DFT results

At the HISS+SOC level, the (11-20) face of AuBa2P (space group R3m) (9.1 Å thick layer) shows a calculated VBM–CBM gap of 1.0 eV.

At the DFT (PBEsol) level, Au2Ca2PSb (space group P3m1) shows an elastic modulus C33 of 55.23 GPa, an elastic modulus C44 of 29.53 GPa, a Poisson's ratio from the Hill-averaged bulk and shear moduli of 0.281, a longitudinal sound speed in the polycrystalline material of 3.614 km/s, a shear sound speed (polycrystalline) of 1.993 km/s and a θD from the mean sound velocity of 234.7 K.

According to PET-OMAD-S (machine-learned potential), the (110) face of InNb5 (space group P4/mmm) (7.2 Å thick layer) has a specific surface energy of 1.9 J/m2.

At the MACE-MPA-0 (machine-learned potential) level, TiInAg3Se4 (space group P-43m) shows an E_form of -0.5 eV atom⁻¹.

At the r²SCAN+SOC level, the (110) face of BiSn2Sr2 (space group Cmmm) (13.1 Å thick layer) shows an average DOS within approximately ±0.2 eV of the Fermi level of 0.418 states/eV per atom.

At the DFT (r2SCAN) level, Ag substituting for Rh in TaNbMoRh (space group F-43m) (1 in 8) shows a unit-cell edge length a of 6.396 Å, an average distance from the impurity site to the 8 nearest atoms of 2.804 Å and a change in average atomic volume of 0.676 %.

According to GW (G₀W₀@r²SCAN), trirutile Ta2MgO6 has a calculated widest gap in the density of states around EF of 4.522 eV and a calculated energy separation between the highest filled and lowest empty states of 4.522 eV. As measured, it has a band gap of 4.28 eV (absorption edge in optical transmission).

According to DFT (r2SCAN), AlNi2TaTiSi3 (space group Pmm2) has an E_form of -0.4 eV atom⁻¹.